Calculated properties

With DFT-r2SCAN, we obtain for trigonal F₆LiRbZr (No. 149) (remark: without LO-TO splitting) an ω_max(Γ) of 576 cm^-1.
Calculations on zircon-type LuO₄V (No. 141) ((001) in-plane biaxial strain of +2.4%) with DFT-r2SCAN (remark: without LO-TO splitting) yield an ω_max(Γ) of 896 cm^-1. In experiments on unstrained LuO4V (I41/amd), the highest zone-centre phonon is 900 cm⁻¹ (single crystal, polarized micro-Raman spectroscopy).
Calculations on monoclinic MoP₂ (No. 12) ((001) in-plane biaxial strain of -3%) with PET-OMat-S (machine-learned potential) (remark: without LO-TO splitting) yield an ω_max(Γ) of 482 cm^-1.
Calculations on trigonal Al₂InP₃ (No. 156) with DFT-r2SCAN (remark: without LO-TO splitting) yield an ω_max(Γ) of 445 cm^-1.
With rVV10, we obtain for rhombohedral Bi₂S₂Se (No. 166) (-0.8% axial strain in the [11̄00] direction) (remark: without LO-TO splitting) an ω_max(Γ) of 243 cm^-1.
Calculations on hcp Al (+1.6% axial strain in the [0001] direction) with HISS (remark: without LO-TO splitting) yield an ω_max(Γ) of 300 cm^-1.
With DFT-r2SCAN, we obtain for tetragonal InN₄ScY₂ (No. 123) ((001) in-plane biaxial strain of +3%) (remark: without LO-TO splitting) an ω_max(Γ) of 520 cm^-1.
With DFT-HSE06, we obtain for Ba2FeTaO6 (Fm-3m) (remark: not the ground state; without LO-TO splitting) an ω_max(Γ) of 809 cm^-1.
Calculations on AuNiO2 (P63/mmc) with MACE-MPA-0 (machine-learned potential) (remark: without LO-TO splitting) yield an ω_max(Γ) of 501 cm^-1.
With MACE-MPA-0 (machine-learned potential), we obtain for tetragonal Co₅Fe₄ (No. 139) (remark: without LO-TO splitting) an ω_max(Γ) of 220 cm^-1.
With GFN1-xTB (tight binding), we obtain for In5GaP5As (P3m1) (-2% biaxial strain in the (11-20) plane) (remark: without LO-TO splitting) an ω_max(Γ) of 376 cm^-1.
Calculations on cubic Ba₂O₆TiZr (No. 225) (+1.5% strain along [111], no Poisson relaxation) with DFT-PBEsol (remark: without LO-TO splitting) yield an ω_max(Γ) of 760 cm^-1.
With DFT-r2SCAN, we obtain for orthorhombic Cd₄SnTe₅ (No. 71) (remark: without LO-TO splitting) an ω_max(Γ) of 129 cm^-1.
Calculations on MgSc2Se4 (I-42m) (on the lattice of MgAl2Se4) with DFT (LDA) (remark: without LO-TO splitting) yield an ω_max(Γ) of 347 cm^-1.
Calculations on monoclinic C₃N₆Y₂ (No. 12) ((001) in-plane biaxial strain of +1.2%) with DFT-r2SCAN (remark: without LO-TO splitting) yield an ω_max(Γ) of 2096 cm^-1.
With DFT-PBEsol, we obtain for CrB-type BNb (biaxially strained by +1.6% in the (001) plane, cell otherwise fixed) (remark: without LO-TO splitting) an ω_max(Γ) of 616 cm^-1.
With DFT-r2SCAN, we obtain for rhombohedral BiCsTe₂ (No. 160) (remark: without LO-TO splitting) an ω_max(Γ) of 126 cm^-1.
With DFT-PBEsol, we obtain for orthorhombic CuIr₂Y₂ (No. 71) (-3% axial strain in the [010] direction) (remark: without LO-TO splitting) an ω_max(Γ) of 224 cm^-1.
With PET-OMat-S (machine-learned potential), we obtain for cubic GaGeRu (No. 216) (remark: without LO-TO splitting) an ω_max(Γ) of 176 cm^-1.
With MACE-MPA-0 (machine-learned potential), we obtain for tetragonal Al₃IrNiPt (No. 99) (remark: without LO-TO splitting) an ω_max(Γ) of 366 cm^-1.
With DFT-PBEsol, we obtain for Sr2CaO3 (P-3m1) (-0.5% biaxial strain in the (0001) plane) (remark: without LO-TO splitting) an ω_max(Γ) of 472 cm^-1.
With DFT-r2SCAN, we obtain for orthorhombic AgO₂Rb₃ (No. 72) (remark: without LO-TO splitting) an ω_max(Γ) of 423 cm^-1.
With DFT-PBEsol, we obtain for rhombohedral AgGaSrZn (No. 160) (remark: without LO-TO splitting) an ω_max(Γ) of 191 cm^-1.
With r2SCAN+D3(BJ), we obtain for rhombohedral BrHHfTe (No. 160) (remark: without LO-TO splitting) an ω_max(Γ) of 1073 cm^-1.